Cs2TeCl6 (Fm-3m): calculated and measured properties

### Density
| source | value | notes |
|---|---|---|
| LDA | 3.928 g/cm³ | calculated |
| experiment | 3.5 g/cm³ | K2PtCl6 type, 298 K, pycnometry in CCl4 |
| experiment | 3.501 g/cm³ | K2PtCl6 type, 298 K, pycnometry in toluene |

### Lattice constant a
| source | value | notes |
|---|---|---|
| LDA | 10.08 Å | calculated |
| experiment | 10.467 Å | single crystal, 293 K, single-crystal X-ray diffraction |

### Band gap
| source | value | notes |
|---|---|---|
| HSE06@PBE | 3.16 eV | calculated |
| LDA | 2.28 eV | calculated |
| GLLB-SC | 3.79 eV | calculated |
| PBEsol | 2.30 eV | calculated |
| GW (G₀W₀@PBE) | 3.86 eV | calculated |
| rSCAN | 2.62 eV | calculated |
| PBE | 2.41 eV | calculated |
| experiment | 2.51 eV | optical gap, powder, optical absorption edge |
| experiment | 3.15 eV | optical gap, powder, 300 K, UV-vis absorption |

### Volume
| source | value | notes |
|---|---|---|
| PET-MAD-S 1.6 (machine-learned potential) | 32.59 Å³/atom | calculated |
| LDA | 28.3 Å³/atom | calculated |
| MACE-MPA-0 (machine-learned potential) | 35.97 Å³/atom | calculated |
| PBEsol | 31.6 Å³/atom | calculated |
| experiment | 31.69 Å³/atom | diffraction |
| experiment | 31.65 Å³/atom | diffraction |